Computed values

DFT-PBEsol gives LaPb (I41/amd) a volume of 30.6 Å³ per atom.
PBEsol+SOC predicts that tetragonal AlMo intermetallic (I41/amd) has a volume of 14.7 Å³ per atom.
LAK predicts that hcp Ru (P63/mmc) (-0.75% uniaxial strain along [11-20]) has a volume of 14.0 Å³ per atom. Experimentally, unstrained Ru (P63/mmc) has a volume of 13.55 Å³/atom (diffraction).
DFT (r2SCAN) gives rhombohedral Sc2C3N6 (R-3c) (5 GPa) a volume of 12.6 Å³ per atom.
BEEF-vdW gives K2BaPtO4 (I-4m2) a volume of 18.4 Å³ per atom.
PET-OMat-S (machine-learned potential) predicts that rhombohedral lead manganese telluride (PbMn6Te7) (R3m) has a volume of 34.2 Å³ per atom.
r2SCAN+D3(BJ) predicts that monoclinic C2H4O2SSe (Pc) (uniaxial [010] strain of -1%) has a volume of 11.4 Å³ per atom. As measured, unstrained C2H4O2SSe (Pc) has a volume of 11.87 Å³/atom (173 K, diffraction).
DFT (r2SCAN) predicts that monoclinic NaAuH2S2 (Pm) has a volume of 17.4 Å³ per atom.